Simulation summary

YCoC₂ (space group Amm2, No. 38)
functional: r2SCAN
mean linear thermal expansion at 300 K in the full quasi-harmonic approximation by r2SCAN: 7.6 10⁻⁶/K
share of the positive part of the expansion at 300 K that modes with a negative Grüneisen parameter cancel, by r2SCAN: 1 %

ZrPdPb (space group F-43m, No. 216)
functional: r2SCAN
volume: 22 Å³/atom

BaGa₂SiS₆ (space group P1, No. 1)
functional: r2SCAN
calculated least direct gap: 3.37 eV
lab value: BaGa2SiS6 (alloy, R3): band gap = 3.75 eV

CsPrCuTe₃(131) slab (space group Cmcm, No. 63)
functional: r2SCAN+rVV10
work function: 4.2 eV

Ga₅Al₅BiSb₇As₂(12-3) slab (space group P1, No. 1)
functional: r2SCAN
surface energy: 0.6 J/m2

PdBi₂ (space group I4/mmm, No. 139)
functional: r2SCAN+rVV10
bulk modulus: 62 GPa

LaIrB (space group P2₁/c, No. 14)
functional: phonons alone in r2SCAN, at 300 K
mean free path of electrons at 300 K in r2SCAN: 6.5 nm

ThSb₂O₇ (space group Imma, No. 74)
functional: HSE06
net magnetic moment: 0.0 μB/atom

CuAu-ordered In₀.₅Ga₀.₅P (space group P-4m2, No. 115)
functional: ensemble Monte Carlo (on r2SCAN's valleys corrected by HSE06)
fall of the electrons' velocity between the field of its maximum and twice that field: 10 %
maximum drift velocity of electrons: 1.82 10⁷ cm/s
field at which electrons reach 90% of their maximum velocity: 8.9 kV/cm
electron mobility along the field by Monte Carlo: 3500 cm²/(V s)
mean energy of electrons at 20 kV/cm: 0.225 eV
mean velocity of electrons over their first 50 nm at 20 kV/cm: 1.79 10⁷ cm/s

ordered Cd₀.₅Zn₀.₅Sb (space group P2₁/c, No. 14)
functional: Boltzmann equation in r2SCAN
mean lattice thermal conductivity at 300 K by the Boltzmann equation in r2SCAN: 1.19 W/(m K)
lattice thermal conductivity in its worst direction at 300 K by the Boltzmann equation in r2SCAN: 1.02 W/(m K)
ratio of the best direction's lattice thermal conductivity to the worst's at 300 K by the Boltzmann equation in r2SCAN: 1.28
mean width of the phonons, as a share of their frequency, at 300 K by the Boltzmann equation in r2SCAN: 5.13 %
share of the lattice thermal conductivity that is tunnelling between modes at 300 K by the Boltzmann equation in r2SCAN: 12.03 %

WOCl₄ (space group I4, No. 79)
functional: r2SCAN+rVV10
volume: 23 Å³/atom
lab value: volume = 23.94 Å³/atom (diffraction)

BiSb₂As (space group R3m, No. 160)
functional: r2SCAN+rVV10
shear modulus: 24 GPa
Young's modulus: 60 GPa

vigezzite (CaNb₂O₆), (201) surface plane
functional: r2SCAN
ionization energy: 6.4 eV

Be₆SnTe₈ (space group P-42m, No. 111), temperature: 300
functional: Boltzmann equation in r2SCAN+rVV10
mean lattice thermal conductivity at 300 K by the Boltzmann equation in r2SCAN: 9.77 W/(m K)
lattice thermal conductivity in r2SCAN with dispersion forces at 300 K in the worst direction: 6.63 W/(m K)
ratio of the lattice thermal conductivity in r2SCAN with dispersion forces at 300 K in the best direction to that in the worst: 1.7
mean width of the phonons, as a share of their frequency, in r2SCAN with dispersion forces at 300 K: 0.5 %
share of the lattice thermal conductivity that is tunnelling between modes at 300 K by the Boltzmann equation in r2SCAN: 1.00 %

Lu₂Y (space group P6/mmm, No. 191)
functional: r2SCAN, from the Fermi surface
mean plasma frequency: 1.83 eV

SrCu₃Ge₄O₁₂ (space group Im-3, No. 204), temperature: 300
functional: Boltzmann equation in PET-OMat, on a structure that the potential relaxed and DFT didn't
mean width of the phonons, as a share of their frequency, at 300 K by the Boltzmann equation in a learned potential: 1.50 %
share of the heat-carrying phonons' scattering that is by four-phonon collisions at 300 K by the Boltzmann equation in a learned potential: 2.8 %

TiRuP (space group P-62m, No. 189)
functional: r2SCAN+rVV10
shear modulus: 112 GPa
Young's modulus: 292 GPa

NaTiOF₃ (space group Cmc2₁, No. 36)
functional: r2SCANh, of the electrons alone, at long wavelengths
birefringence: 0.317
refractive index: 1.654

NaLiTiOF₄ (space group Pnma, No. 62)
functional: r2SCAN+rVV10
volume: 13 Å³/atom

CsLiZrS3 (space group Cmcm)
functional: HSEsol
electronic permittivity: 5.48
lowest optical vibration at Γ: 45 cm⁻¹
highest vibration at Γ, with the longitudinal shift: 521 cm⁻¹

Li₅Sc₂TaSb₁₆O₃₂ (space group C222, No. 21)
functional: Meep, on r2SCAN+rVV10 with the gap of HSE06
wire-grid extinction ratio at 193 nm: 45.3 dB
wire-grid transmittance at 193 nm: 28 %

TlGe₂PTe₄ (space group R3m, No. 160)
functional: r2SCAN
shear modulus: 20 GPa
Young's modulus: 48 GPa

Zr₃BeB₅ (space group P2/m, No. 10)
functional: r2SCAN
net magnetic moment: 0.0 μB/atom

In5Ga2N7 (space group P31)
functional: HSE06
calculated least direct gap: 1.01 eV